the Cr-Co compound CrCo₃ [P6̄m2] was studied in OFR2, where its mean atomic volume equals 10.4 Å³ per atom.
Within a calculation of effective masses (r2SCAN on HSE06's structure, without spin-orbit coupling), CuAu-I ordered InGaAs₂ is found to have a DOS effective mass of electrons m_de of 0.03 m₀, a hole density-of-states effective mass of 0.81 m₀, an average hole effective mass of 0.35 m₀, a smallest vertical gap to the next band up among states near the conduction band edge of 1.45 eV, a minimum directional electron effective mass of 0.03 m₀ and an effective electron mass m_n* in the direction of largest mass of 0.04 m₀.
Within r²SCAN, the Zr-Cu compound Zr₂Cu [I4/mmm] is found to have a heat of formation of -0.13 eV per atom. In the lab, it shows a formation enthalpy of -32.85 kJ/mol (high-temperature calorimetry).
Y₅SiS₄ [I4/m] was studied in r²SCAN, where its mean atomic volume equals 22.0 Å³ per atom.
strontium copper silicide (SrCu₄Si₂) [Cmmm] was studied in r²SCAN, where its heat of formation equals -0.23 eV per atom.
Within perturbation theory (r2SCAN), chalcopyrite ZnSnAs₂ is found to have an ε_∞ used in AMSET of 13.7.
Within r2SCAN+rVV10, for the best-conducting or the mean polarisation, In₃Te₂Se₂ [C2/m] (wavelength: 633, thickness: 10) is found to have an interband onset energy (interband ε₂ = 1, best-conducting or average polarisation) of 0.39 eV.
Within r2SCAN+U, yttrium tungsten oxide (Y₂W₂O₇) [C2/m] (remark: the magnetic order is undecided) is found to have a largest atomic magnetic moment of 1.46 Bohr magnetons, a magnetisation μ_0M of 0.00 T and an energy advantage of parallel spin alignment over the best alternative arrangement of -7 meV per magnetic atom.
barium zinc phosphide (Ba₂ZnP₂) [Ibam] was studied in HSE, where its calculated band gap equals 1.21 eV.
titanium niobium nitride (Ti₄NbN₄) [I4/m] was studied in r²SCAN, where its ρ_ph(300 K) along the best-conducting direction (r2SCAN) equals 32.23 uOhm cm.
The (031) facet of Mg-Pd-Al compound Mg₂Pd₅Al [Pbam] was studied in r²SCAN, where its E_surf equals 1.60 J/m².
Within HSE, Al₂SbP [I4̄2d] is found to have a calculated smallest valence-to-conduction band separation at the same k-point of 1.80 eV, a calculated band gap with SOC of 1.71 eV, a ρ_calc of 3.50 g/cm³ and an E_compound − E_competing phases of 39 meV atom⁻¹.
Within an optimally tuned hybrid (PBE-based, with a spin-orbit correction), Ge(OH)Br [P-1] is found to have an offset of the lowest direct gap above the band gap, calculated with the optimally tuned hybrid of 0.09 eV.
tetradymite-type Hf₂PTe₂ was studied in r²SCAN, where its ρ_calc equals 8.27 g/cm³, its E_compound − E_competing phases equals 1 meV atom⁻¹ and its DOS(E_F) equals 0.28 per eV per atom.
calcium selenide (Ca₄Se₃) [Pm3̄m] was studied in r2SCAN+rVV10, where its mean atomic volume equals 28.9 Å³ per atom.
Li₂CaGeO₄ [I4̄2m] was studied in Boltzmann equation in r2SCAN, where its r2SCAN BTE coherent share of κ_lat at 300 K equals 4.53 %, its max-to-min anisotropy ratio of the phonon thermal conductivity at 300 K from r²SCAN BTE calculations equals 1.55, its κ_lat along the lowest-conductivity axis (T = 300 K, BTE, r²SCAN) equals 5.70 W/mK, its mean relative spectral width of the phonon modes at 300 K from Boltzmann transport theory at the r²SCAN level equals 1.89 %, its orientation-averaged phonon thermal conductivity at 300 K from r²SCAN Boltzmann transport calculations equals 7.79 W/mK and its mean phonon thermal conductivity κ_ph at 300 K and 20 nm grain size calculated with the r2SCAN functional equals 4.08 W/mK.
Within r²SCAN, strontium manganese hafnium oxide (Sr₂MnHfO₆) [I4/m] is found to have a largest atomic magnetic moment of 2.47 Bohr magnetons, a magnetisation μ_0M of 0.00 T and an energy advantage of parallel spin alignment over the best alternative arrangement of -18 meV per magnetic atom.
rubidium sodium tantalum oxide (RbNaTa₂O₆) [P4/mmm] was studied in r²SCAN, where its ε_elec from r2SCAN equals 4.90.
yttrium vanadium oxide (Y₂V₃O₉) [P2₁] was studied in r2SCAN+U, where its mean atomic volume equals 11.4 Å³ per atom.
palladium carbide (Pd₃C) [R3̄c] was studied in r²SCAN, where its magnetic moment equals 0.00 μB per atom.
indium tin oxide (InSnO₃) [P3̄1m] was studied in r²SCAN, where its elastic shear modulus equals 33 GPa and its Young's modulus (Y) equals 89 GPa.
TaSiAs [P4/nmm] was studied in r²SCAN, where its mean atomic volume equals 16.1 Å³ per atom. Experiment gives TaSiAs (P4/nmm) a volume of 16.03 Å³/atom (diffraction).
BaNd2ZnS5 [I4/mcm] was studied in r²SCAN (remark: 4f moments left out), where its magnetic moment equals 0.00 μB per atom.
Within r2SCAN+rVV10, PbGa2Te4 [Cccm] is found to have a mean atomic volume of 31.8 Å³ per atom.
the Sr-Mg-In compound SrMg₅In₂ [Immm] was studied in r²SCAN, where its heat of formation equals -0.22 eV per atom.
Within r²SCAN, barium zirconium oxide (Ba₄Zr₃O₁₀) [I4/mmm] is found to have a heat of formation of -3.52 eV per atom.
Within Ziman's formula (on r2SCAN's electron-phonon coupling, with PBEsol's spin-orbit correction), La2IrCu3 [R-3m] (spin-orbit: if heavy) is found to have a temperature coefficient of the phonon-limited resistivity at 300 K (r2SCAN, with any spin-orbit correction) of 0.339 % per K.
Within a photodiode's simulation (drift-diffusion, with HSE06's gap and AMSET on r2SCAN's bands), Al₄CO₄ [Cmc2₁] is found to have a PD bandwidth of 23.887 GHz, a η × f_3dB of 23.88 GHz, a photodiode saturation current density of 1891.3 A/cm² and a QE (λ = 213 nm) of 100 %.
Within Boltzmann equation in r2SCAN, olivine-type Ca₂GeO₄ is found to have a r2SCAN BTE coherent share of κ_lat at 300 K of 5.37 %, a max-to-min anisotropy ratio of the phonon thermal conductivity at 300 K from r²SCAN BTE calculations of 1.57, a κ_lat along the lowest-conductivity axis (T = 300 K, BTE, r²SCAN) of 5.13 W/mK, a mean relative spectral width of the phonon modes at 300 K from Boltzmann transport theory at the r²SCAN level of 1.56 %, an orientation-averaged phonon thermal conductivity at 300 K from r²SCAN Boltzmann transport calculations of 7.05 W/mK and a mean phonon thermal conductivity κ_ph at 300 K and 20 nm grain size calculated with the r2SCAN functional of 2.75 W/mK. Experimentally, Ca2GeO4 (cunyite, Pnma) has a thermal conductivity of 0.03 W/(cm K) (298 K, Cr4+-doped laser crystal).
Within Boltzmann equation in r2SCAN, with Te's mass set to 32.1, Al2SiTe [I-42d] (temperature: 300, mass of: Te, mass: 32.1) is found to have a κ_l,avg (300 K, BTE, r2SCAN, mass of one element modified) of 25.71 W/mK, a largest eigenvalue of κ_lat (r2SCAN, phonon BTE, T = 300 K, one element's mass altered) of 25.76 W/mK, a smallest principal component of the lattice thermal conductivity tensor at 300 K from the Boltzmann transport equation with r²SCAN and a modified mass for one element of 25.62 W/mK, a r2SCAN-BTE phonon thermal conductivity anisotropy factor (highest/lowest direction) at 300 K after changing the atomic mass of one element of 1.01, a κ_lat (avg., isotopically pure, 300 K, r2SCAN-BTE, mass of one element modified) of 26.04 W/mK and a mean relative phonon linewidth at 300 K (BTE, r2SCAN, one element's mass changed) of 0.67 %.
Sr4Zr3TiO12 [P4/mmm] was studied in r2SCAN with the gap of HSE06, with independent particles, where its film k at 532 nm equals 0.00 and its n_film(532 nm) equals 2.08.
Within r²SCAN, Li2CdSnS4 [Pmn21] is found to have a ρ_calc of 3.40 g/cm³, an E_compound − E_competing phases of -10 meV atom⁻¹ and an energy of cohesion of 3.41 eV per atom.